Computed values

compound & space group & system & experiment & method & remark & result \\
\hline
ruthenium germanide (Ru2Ge3) & P-3m1 & - & - & PBE & - & density of states within about 0.2 eV of the Fermi level 0.531 states/eV per atom; Drude plasma energy (mean over directions) 4.201 eV; Drude plasma energy (in the basal plane) 4.818 eV; Drude plasma energy (along c) 2.556 eV; resistivity times mean free path, ρλ (mean over directions) 13.69 10⁻¹⁶ Ω m²; resistivity times mean free path, ρλ (in the basal plane) 10.65 10⁻¹⁶ Ω m² \\
SrBiCuS3 & Cmcm & - & - & PBE & doubtful & mean electron mass 0.40 m_e \\
CLYC (Cs2LiYCl6) & - & uniaxial ε_[001] = -2.4%, ε⊥ = 0 & unstrained Cs2LiYCl6 (Fm-3m): band gap 7.5 eV (estimate from optical spectroscopy) & HSE06@PBE & - & calculated band gap 6.51 eV \\
tantalum vanadium oxide (Ta3VO10) & Pm & +3.6% (001) biaxial strain, out-of-plane dimension fixed & - & LDA & - & mean distance to the nearest neighbour 1.845 Å; shortest distance from Ta to its first shell of neighbours 1.821 Å; longest distance from Ta to its first shell of neighbours 2.218 Å \\
SnSiO4 & P-421m & +1.5% isotropic strain within the (001) plane & - & PBE & - & volume 10.4 Å³/atom \\
L12 CuNi3 & - & at p = 8 GPa & - & PBEsol & doubtful & density of states within about 0.2 eV of the Fermi level 1.137 states/eV per atom; spin polarisation near the Fermi level -51.77 % \\
tin selenide (SnSe2) & I-42d & - & SnSe2 (P-3m1): band gap 1.2 eV (300 K, optical absorption) & PBE+D3 & - & calculated band gap 1.11 eV \\
W-Mo compound W7Mo & C2/m & +2.4% isotropic strain within the (001) plane & - & PBEsol & - & volume 16.1 Å³/atom \\
GdMn6Ge6 & P6/mmm & - & - & PBE+U & - & volume 14.7 Å³/atom \\
V5B2Si & I4/mcm & - & - & PBEsol & - & calculated band gap 0.00 eV \\
GdCoB4 & Pbam & - & - & PBE+U & - & largest spin moment on one atom 6.870 μB \\
GeOS & P4/nmm & - & - & LDA & - & volume 13.0 Å³/atom \\